Calculated properties

compound	symmetry	system	functional	remark	result	experiment
Sc2Fe3Si	P63/mmc	-	DFT (PBE)	-	largest spin moment on one atom 1.600 μB	-
wurtzite BP	-	-	rev-vdW-DF2	-	shear modulus (Hill average) 162.8 GPa; Young's modulus (Hill average) 367.4 GPa; energy relative to the P63/mmc structure -414.7 meV/atom; Poisson's ratio (Hill average) 0.128; Vickers hardness (empirical estimate) 24.59 GPa	BP (F-43m): shear modulus = 136 GPa, Young's modulus = 362 GPa (polycrystal, nanoindentation), Poisson's ratio = 0.15 (polycrystal, derived from nanoindentation modulus and X-ray bulk modulus), Vickers hardness = 28 GPa (polycrystal, load 10 N, Vickers microhardness)
GeSn2N4	R3m	-	DFT (PBEsol)	-	bulk modulus 188 GPa	-
Sc3InN4	R-3m	at 5 GPa	DFT (PBEsol)	-	change in volume -2.288 %	-
TaAlPb2O6	P4/mmm	applied [001]–[110] shear of +4.5%	PBE0@PBE	-	calculated band gap 3.50 eV	-
GePb5C2	R3m	-	LAK	-	calculated band gap 0.00 eV	-
ordered TiGa0.5Al0.5	Cmmm	-	DFT (LDA)	doubtful: it includes the strain energy of another functional's geometry	energy of formation -0.48 eV/atom	-
Al5Cu3Ni2	P4/mmm	-	DFT (PBE)	-	density of states within about 0.2 eV of the Fermi level 0.226 states/eV per atom	-
ordered Cd0.25Zn0.75O	P3m1	-	AM05	-	calculated band gap 0.21 eV	Cd0.25Zn0.75O (alloy, P63mc): band gap = 2.46 eV (film, near-band-edge luminescence)
Ge	-	free-standing 2D crystal	HSEsol	doubtful: this k-mesh is coarse for a metal	work function 4.52 eV	-
TaFeO4	P2/c	-	DFT (PBEsol)	-	volume 10.9 Å³/atom	-
Ni2HfSi2	I4/mmm	(001) in-plane biaxial strain of -1.6%	DFT (PBEsol)	-	density of states within about 0.2 eV of the Fermi level 0.581 states/eV per atom	-
zinc-blende ZnS	F-43m	-	DFT (PBEsol)	-	hole mass (harmonic mean over directions) 0.354 m_e	hole mass = 0.59 m_e (zincblende, 300 K)
zinc-blende GaN	-	uniaxial strain ∥ [001]: +2.25%	GW (G0W0 from PBE)	-	calculated smallest direct gap 2.295 eV	unstrained GaN (zincblende, F-43m): band gap = 3.24 eV (300 K, direct)
CdPbGeSe4	I-4	-	PET-MAD-S 1.6 (machine-learned potential)	-	elastic constant C11 35.99 GPa; elastic constant C12 16.10 GPa; elastic constant C13 13.85 GPa; elastic constant C33 17.05 GPa; elastic constant C44 4.29 GPa	-
SnWO5	I4mm	-	DFT (PBEsol)	-	lattice constant a 5.285 Å; lattice constant c 9.286 Å; density 4.898 g/cm³; mean distance to the nearest neighbour 1.853 Å; shortest distance from Sn to its first shell of neighbours 1.979 Å; longest distance from Sn to its first shell of neighbours 2.003 Å	-
Sn2Ni3Mn3	Amm2	(001) in-plane biaxial strain of +2.4%	SevenNet-l3i5 (machine-learned potential)	-	volume 14.0 Å³/atom	-
ordered Ge0.375Si0.625	P3m1	applied [1-100]–[0001] shear of +3.38%	PBE0	-	calculated smallest direct gap 1.967 eV	-
ZnSn5O6	Pmm2	uniaxial strain ∥ [010]: +2%	HSE06@PBE	-	calculated band gap 0.66 eV	-
InGaAsSb	R3m	uniaxial strain ∥ [0001]: +3%	PBEsol+D3(BJ)	-	volume 27.9 Å³/atom	-
SrAl2HfO6	P4/mmm	at 2 GPa	LDA+SOC	-	volume 9.6 Å³/atom	-
ordered W0.5Mo0.5Si2	P4/mmm	uniaxial strain ∥ [110]: -1%	PET-OMat-S (machine-learned potential)	-	volume 13.5 Å³/atom	-
ordered In0.5Al0.5Sb	P3m1	in the InGaSb2 lattice	DFT (PBEsol)	-	calculated band gap 0.45 eV	-
VNbCB	R3m	+2% uniaxial strain along [0001]	r2SCAN+rVV10	-	volume 10.6 Å³/atom	-